Simulation summary

Task: estimate the HSE06 result for SrSn₂S₃ in I4/mmm, no. 139.
Answer: R at 589 nm 42.95 %, RI at 589 nm 4.611, k (589 nm) 0.918, RI at 193 nm 1.521 and k (193 nm) 1.605

Q: What does r2SCAN0 give for Mg3Se2Te in Imm2?
A: The calculated direct band gap is 4.006 eV.

Task: estimate the HSE06 result for TaW₃ in Immm, no. 71 ((001) plane strained biaxially by -1%).
Answer: atomic volume 16.1 Å³/atom

Q: What does HSE06 give for K2CdPbO4 in P2/m?
A: The E_f is -1.17 eV atom⁻¹.

Task: estimate the GGA-PBEsol result for ScSbV2O8 in P2.
Answer: E_f -2.35 eV atom⁻¹

Task: estimate the HSE06 result for Al₂B₃As₃Sb₂ in Imm2, no. 44.
Answer: E_f 0.10 eV atom⁻¹

Q: What does HSE06 give for Hf₂RhNi in P4/mmm, no. 123?
A: The calculated band gap is 0.00 eV.

Q: What does GGA-PBEsol give for Ni₅ZnAl₂ in Cmmm, no. 65?
A: The intrinsic resistivity at 300 K is 12.2 μΩ·cm.

Task: estimate the GGA-PBEsol result for Cu₂GaAlOSe₃ in P1, no. 1.
Answer: G_VRH 28.80 GPa, E_VRH 76.43 GPa, Poisson's ratio (Voigt–Reuss–Hill average) 0.327, longitudinal wave speed cL in a polycrystal 4.542 km/s, polycrystalline transverse sound velocity 2.304 km/s and Debye characteristic temperature from elastic data 292.1 K

Q: What does GGA-PBEsol give for Sr3Lu4O9 in R32?
A: The bulk modulus B is 125 GPa.

Q: What does PET-MAD-S 1.6 (machine-learned potential) give for NaGaIn₂Br₆ in R3̄, no. 148?
A: The G_VRH is 5.48 GPa, the E_VRH is 14.73 GPa, the elastic constant C11 is 23.12 GPa, the elastic constant C12 is 13.46 GPa, the elastic constant C13 is 11.60 GPa and the elastic constant C33 is 22.60 GPa.

Task: estimate the r²SCAN result for CaPdF₆ in Fm3̄m, no. 225 ((111) plane strained biaxially by +3%).
Answer: atomic volume 18.0 Å³/atom
When unstrained CaPdF6 (R-3) is measured, the volume is 14.18 Å³/atom (diffraction).